## CuZn3O4 in C2/m, -1.5% biaxial strain in the (001) plane, other dimensions held
LDA results
remark: doubtful
E(ε) − E(0): 6.449 meV per atom

## hexagonal SiC (silicon carbide) in P63/mmc
PBE+D3(BJ) results
near-Fermi-level density of states (DOS, window half-width ≈ 0.2 eV): 0.113 states/eV per atom
E − E(P63mc): 713.7 meV per atom

## hexagonal LiCoO2 (lithium cobalt oxide) in P63mc
HSE06 results
calculated band gap: 4.08 eV

## hexagonal BaPt5 in P6/mmm, (0001) biaxial strain, ε = -1.5%
PBEsol results
near-Fermi-level density of states (DOS, window half-width ≈ 0.2 eV): 0.625 states/eV per atom

## orthorhombic TaTi2Si6 in C222
r2SCAN results
near-Fermi-level density of states (DOS, window half-width ≈ 0.2 eV): 0.278 states/eV per atom

## trigonal HgO (mercuric oxide) in P3221, uniaxial strain ∥ [1-100]: +1.5%
MACE-MPA-0+D3(BJ) (machine-learned potential) results
volume per atom: 17.0 Å³ per atom
lab value: unstrained HgO (Imm2): volume 16.13 Å³/atom (diffraction)

## orthorhombic PtCoSi2 in Pmc21, uniaxial strain ∥ [100]: +2.4%
LDA results
volume per atom: 12.9 Å³ per atom

## SrCoF4 in I4/mcm
PBE+U results
net magnetic moment μ: 0.50 μ_B/atom

## trigonal In2GaAlN4 in P3m1, (0001) biaxial strain, ε = +1.6%
LDA results
calculated band gap: 0.65 eV

## cubic perovskite PbSnO3 in Pm-3m
PBE results
remark: doubtful
directionally averaged hole effective mass (harmonic mean): 1.871 mₑ

## trigonal GeSi3O8 in P321, P321-ordered, unlike-pair fraction 50%
SevenNet-l3i5 (machine-learned potential) results
E_f: -2.49 eV/atom

## Hg11Ga4P4Cl16 in C2/m, +2% uniaxial strain along [001], other dimensions held
r2SCAN+D4 results
me*: 0.50 mₑ

## monoclinic Mo7CrN8 in Cm
LDA results
remark: doubtful: it includes the strain energy of another functional's geometry
E_f: -0.83 eV/atom

## orthorhombic HfSiO4 (hafnium silicate) in Cmmm
PBE results
volume per atom: 10.4 Å³ per atom
lab value: HfSiO4 (I41/amd): volume 10.73 Å³/atom (diffraction)

## tetragonal Pb2ZrTiO6 (PZT 50/50) in P4mm
PBEsol results
length of lattice vector a: 3.994 angstrom
c: 8.413 angstrom
volumetric mass density: 8.036 g/cm^3
mean nearest-neighbour distance: 2.066 angstrom

## Ta2MoHg in Fm-3m
PET-OMAD-S (machine-learned potential) results
lowest q = 0 optical phonon frequency ν_opt (minus sign if imaginary): 103.8 cm^-1

## hexagonal Li6CSe in P-6m2
PBE+D3(BJ) results
calculated band gap: 0.00 eV

## trigonal MgSiNSb in P3m1, uniaxial strain ∥ [0001]: -2%
revPBE results
calculated band gap: 0.41 eV

## hexagonal Zn3PbTe4 in P63mc
HSE06@PBE results
calculated smallest direct gap: 1.803 eV

## ZrGe3O8 in Pm
PBEsol results
calculated band gap: 2.98 eV

## trigonal BaCa2Sb2 in P-3m1
PBE results
bulk elastic modulus: 29 GPa

## trigonal BiGaN2 in P3m1
SevenNet-0 (machine-learned potential) results
remark: without LO-TO splitting
highest optical phonon frequency at Γ: 551 cm^-1

## monoclinic HfPtSe2Te2 in P2/m, at 3 gigapascals
PBE results
calculated band gap: 0.00 eV

## monoclinic FeZn13 in C2/m, (001) biaxial strain, ε = +1.5%
AM05 results
near-Fermi-level density of states (DOS, window half-width ≈ 0.4 eV): 0.298 states/eV per atom